DFT results

compound & symmetry & case & experiment & theory & remark & formation energy [eV atom⁻¹] \\
\hline
MgCdSSe & R3m & - & - & PBEsol & - & -1.0 \\
Cs2AgLaCl6 & Fm-3m & - & - & LAK & doubtful: it includes the strain energy of another functional's geometry & -2.3 \\
Co2PSb & P-6m2 & - & - & PET-OMat-S (machine-learned potential) & - & -0.2 \\
TaMoN2Cl2 & P-6m2 & - & - & PBE+D3(BJ) & - & -0.2 \\
cubic BaZrO3 & Pm-3m & - & formation enthalpy = -1780 kJ/mol (cubic perovskite, powder, 298.15 K, emf third-law analysis combined with binary oxide data) & SevenNet-0 (machine-learned potential) & - & -3.3 \\
K2CoO2 & P21/c & - & - & PBE+U & - & -1.5 \\
WReS4 & Pm & - & - & PBE+rVV10L & doubtful: it includes the strain energy of another functional's geometry & -0.6 \\
Ti2N2S & Cmc21 & - & - & PBE & doubtful: it includes the strain energy of another functional's geometry & -1.2 \\
LaScTa2O8 & Cm & - & - & MACE-MPA-0 (machine-learned potential) & - & -3.3 \\
ZrSiC2 & P3m1 & - & - & SevenNet-0 (machine-learned potential) & - & -0.1 \\
MgHgI4 & P-4m2 & - & - & vdW-DF2 & - & -1.1 \\
In3GaAl2Sb6 & P3m1 & - & - & PET-OMAD-S (machine-learned potential) & - & -0.1 \\
CuGaS2 & P3m1 & - & - & PET-MAD-S 1.6 (machine-learned potential) & - & -0.6 \\
SnO2 & I-42d & - & SnO2 (cassiterite, P42/mnm): formation enthalpy = -581 kJ/mol (298 K) & PBEsol & - & -1.3 \\
BiTaO4 & I41/amd & - & - & PBEsol & - & -2.1 \\
BaSr3Al2Nb2O12 & I4mm & - & - & SevenNet-l3i5 (machine-learned potential) & - & -2.9 \\
HfCo2 & Fd-3m & - & formation enthalpy = -118 kJ/mol, or -0.408 eV per atom (by direct synthesis calorimetry) & PBEsol & - & -0.4 \\
GeTe & P63/mmc & - & GeTe (R3m): formation enthalpy = -32.64 kJ/mol, or -0.16912 eV/atom (298 K) & PBEsol & - & 0.0 \\
AsSc3SeTe5 & - & isolated sheet & - & PET-OMAD-S (machine-learned potential) & - & -0.9 \\
Heusler TiCo2Mn & Fm-3m & - & - & PBEsol & - & -0.3 \\
HfZrO4 & Cmmm & - & - & PBEsol & - & -3.5 \\
TaNbRu5Rh & Pmm2 & - & - & PET-OMat-S (machine-learned potential) & - & -0.2 \\
Zn2GaAl3O8 & Cm & - & - & LDA & doubtful: it includes the strain energy of another functional's geometry & -2.6 \\
In4Ga2NSb5 & P3m1 & - & - & r2SCAN & - & 0.0 \\
ZrSi5N8 & I-4 & - & - & r2SCAN & doubtful: it includes the strain energy of another functional's geometry & -1.1 \\
RhAgCuIn & Pmmm & - & - & PBEsol & - & -0.1 \\
SnReS4 & P-6m2 & - & - & r2SCAN+D3(BJ) & - & -0.3 \\
AuInO2 & P4/mmm & - & - & LDA & - & -0.4 \\
TiSi2O6 & C2 & - & - & PBE & doubtful: it includes the strain energy of another functional's geometry & -2.8 \\
Ga2PBr & R3m & - & - & rSCAN & doubtful: it includes the strain energy of another functional's geometry & -0.3 \\
Hf2Zr2CN3 & P-6m2 & - & - & PBEsol & - & -1.3 \\
tetragonal SiS2 & I-42d & - & SiS2 (Ibam): formation enthalpy = -250.6 kJ/mol (298 K) & SevenNet-l3i5 (machine-learned potential) & - & -0.6 \\